Computed values

Nb2Ru3Sn2 (R3m), +2.25% shear strain between [1-100] and [11-20] by DFT-r2SCAN -> energy relative to the unstrained cell 2.501 meV/atom, shear stress 2.075 GPa
ScInTeS$_{5}$ (P1, No. 1), on the lattice of InGaTeS5 by DFT-HSE06 -> mean electron mass 0.87 m_e
V$_{4}$WIr$_{5}$ intermetallic (P4/mmm, No. 123) by DFT-r2SCAN -> volume 14 Å³/atom
NbMoCN (P3m1, No. 156) by DFT-r2SCAN -> density of states within about 0.2 eV of the Fermi level 0.376 states/eV per atom
C$_{7}$H$_{6}$N$_{4}$Te$_{3}$ (P-1, No. 2) by HSE12s (remark: doubtful) -> hole mass (harmonic mean over directions) 1.650 m_e
Pt3Al (Pm-3m), +0.8% biaxial strain in the (110) plane by vdW-DF3-opt2 -> volume 15 Å³/atom
CoMo$_{11}$ intermetallic (Immm, No. 71) by DFT-r2SCAN -> net moment 0.2 μB/atom
FePt$_{2}$Zn intermetallic (P4/mmm, No. 123) by MACE-MPA-0 (machine-learned potential) -> shear modulus (Hill average) 78.37 GPa, Young's modulus (Hill average) 207.1 GPa, elastic constant C11 308.7 GPa, elastic constant C12 104.6 GPa, elastic constant C13 157.2 GPa, elastic constant C33 281.2 GPa
Nb$_{3}$Au intermetallic (Pm-3n, No. 223), +3% biaxial strain in the (111) plane by DFT-r2SCAN -> density of states within about 0.2 eV of the Fermi level 1.347 states/eV per atom, mean in-plane stress, positive in tension 5.873 GPa
SrPdNiSi5 (Imm2), on the lattice of SrPdNiGa5 by DFT-r2SCAN -> density of states within about 0.2 eV of the Fermi level 0.335 states/eV per atom
YRu intermetallic (Pm-3m, No. 221) by DFT-PBEsol (remark: without LO-TO splitting) -> top optical phonon 164 cm-1
Magnéli phase Ti$_{9}$O$_{17}$, +1% biaxial strain in the (010) plane by DFT-r2SCAN -> volume 11 Å³/atom; vs expt.: unstrained Ti9O17 (P-1): volume 10.45 Å³/atom (diffraction)
LaNiO$_{6}$Cl (P312, No. 149) by PBEsol+DMFT (remark: not the ground state) -> largest lasting moment of a d shell in the paramagnet 1.843 μB, largest instantaneous moment of a d shell 1.895 μB
Mn$_{3}$CoPd$_{2}$ intermetallic (P4/mmm, No. 123) by WC -> calculated band gap 0.0 eV
SiSn (F-43m), +0.75% biaxial strain in the (111) plane by DFT-r2SCAN -> hole mass (harmonic mean over directions) 0.109 m_e, energy relative to the unstrained cell 1.403 meV/atom, mean in-plane stress, positive in tension 1.094 GPa
CoNi3Cu4 (P4mm) by DFT-r2SCAN -> net moment 0.4 μB/atom
TiMo (Pmmn) by DFT-PBEsol -> lattice constant a 3.135 Å, lattice constant b 4.428 Å, lattice constant c 9.033 Å, density 7.619 g/cm³, mean distance to the nearest neighbour 2.655 Å
LuRu intermetallic (Pm-3m, No. 221), on the lattice of ScRu by DFT-r2SCAN -> mean distance to the nearest neighbour 2.771 Å, mean distance from the Lu site to its 8 nearest neighbours 2.771 Å
Pb$_{6}$SnSSe$_{6}$ (R3m, No. 160) by MACE-MPA-0 (machine-learned potential) (remark: without LO-TO splitting) -> top optical phonon 222 cm-1
Li$_{2}$HgSiSSe$_{3}$ (Cm, No. 8), Cm order with 67% unlike pairs by DFT-PBEsol -> volume 23 Å³/atom
Nb3WAl2C2 (P3m1) by HSE12s -> volume 14 Å³/atom
Sr$_{2}$Zn$_{4}$GeSi$_{3}$ (P-4m2, No. 115) by PET-MAD-S 1.6 (machine-learned potential) -> energy of formation -0.4 eV/atom
Sc$_{2}$GaF$_{9}$ (scandium gallium fluoride) (P-3m1, No. 164), -3.6% uniaxial strain along [0001] by DFT-HSE06 (remark: doubtful: differences from other cells or methods may come from unequal k-meshes, smearings or other settings) -> mean electron mass 3.52 m_e
FeTi$_{2}$Te$_{4}$ (iron titanium telluride) (C2/m, No. 12) by DFT-PBEsol -> elastic Debye temperature 321.1 K